DFT results

Within PBE, Sc7GaN8 [C2/m] is found to have a formation energy per atom of -1.64 eV per atom. ScInGa2O6 [Cm] (-1% biaxial strain in the (001) plane) was studied in PBE, where its electron effective mass m* equals 0.27 m₀. Within GW (G₀W₀@PBE), WMoO4 [Cm] (4 GPa) is found to have a calculated bandgap of 1.46 eV. BaGa2H2 [P-3m1] (-1.5% uniaxial strain parallel to [0001]) was studied in r2SCAN, where its lowest zone-centre optic mode frequency (negative when imaginary) equals 101.5 cm⁻¹. CuAl [P4/mmm] was studied in PBEsol+D3(BJ), where its cell volume per atom equals 12.5 Å³ per atom. Measurements on CuAl (C2/m) find a volume of 14.03 Å³/atom (diffraction). ZnS [P3m1] (+1.6% uniaxial strain along [1-100]) was studied in PBEsol, where its E(ε) − E(0) equals 1.370 meV atom⁻¹ and its uniaxial stress (+ tensile, − compressive) equals 1.511 GPa. Within r2SCAN+D4, AgCu2Al3 [P2/m] (+2.25% shear strain between [100] and [010]) is found to have an electronic DOS in a window of about ±0.2 eV centered on the Fermi energy of 0.292 states/eV per atom. Within PBE+D3(BJ), NbPt3SSe7 [Pm] is found to have a D_calc of 8.575 g/cm^3, a ⟨d_NN⟩ of 2.494 Å, a unit-cell parameter a of 6.268 Å, a cell parameter along the b axis of 3.640 Å, a c-axis lattice parameter of 10.72 Å and a conventional-cell β of 91.04 degrees. Cd3Zn3Se2Te4 [P3m1] (+3% [1-100] uniaxial strain, lateral dimensions fixed) was studied in SevenNet-0 (machine-learned potential), where its E(ε) − E(0) equals 4.947 meV atom⁻¹ and its uniaxial stress (+ tensile, − compressive) equals 1.655 GPa. Nb2CTi [R-3m] was studied in LAK (remark: doubtful: it includes the strain energy of another functional's geometry), where its formation energy per atom equals -0.38 eV per atom. Cd2HgSe3 [P3m1] was studied in PBE, where its compression modulus equals 45 GPa. Hf4AlN3 [P6_3/mmc] was studied in PET-MAD-S 1.6 (machine-learned potential), where its lowest zone-centre optic mode frequency (negative when imaginary) equals 39.75 cm⁻¹. Within LDA, cubic perovskite BaTiO3 is found to have a cell volume per atom of 12.3 Å³ per atom. Experiment gives it a volume of 12.86 Å³/atom (diffraction). Within r2SCAN, NaLi2VF8 [Cmcm] is found to have a largest atomic spin magnetic moment of 0.000 μB. Within PBE, t-HfO2 (strained +4.5% in shear between [100] and [001]) is found to have an E(ε) − E(0) of 0.454 meV atom⁻¹ and a shearing stress of 0.262 GPa. Within PBE, In2GaAl3N6 [P31m] (-2.4% uniaxial strain parallel to [0001]) is found to have an electron effective mass m* of 0.18 m₀. NbSiC2 [P3m1] (-2% uniaxial strain parallel to [11-20]) was studied in PBEsol, where its cell volume per atom equals 11.9 Å³ per atom. Within SevenNet-l3i5+D3(BJ) (machine-learned potential), Ba2HgB2O6 [R-3m] (4 GPa) is found to have a cell volume per atom of 13.8 Å³ per atom. Ti4NbN5 [C2/m] (under biaxial strain of +1% in the (010) plane) was studied in r2SCAN, where its cell volume per atom equals 9.9 Å³ per atom. CdHg2Se3 [P3m1] was studied in WC, where its cell volume per atom equals 29.5 Å³ per atom. Within PBE, PbSiGe6 [Amm2] (-1.6% uniaxial strain along [010]) is found to have a unit-cell parameter a of 4.155 Å, a cell parameter along the b axis of 8.198 Å, a c-axis lattice parameter of 11.90 Å, a D_calc of 5.496 g/cm^3, a ⟨d_NN⟩ of 2.514 Å and a shortest Si–neighbor distance in the first coordination shell of 2.509 Å. CuSiP2 [I-42d] (+2.4% biaxial strain in the (001) plane) was studied in PET-OMat-S (machine-learned potential), where its cell volume per atom equals 18.3 Å³ per atom. Within HSEsol, a 2D sheet of TaRhS4 is found to have a VBM depth below vacuum of 6.36 eV. L12 Ni3Fe [Pm-3m] was studied in AM05, where its total magnetic moment per atom equals 1.16 Bohr magnetons per atom. Measurements on it find a saturation moment per atom of 1.183 μB (magnetic induction).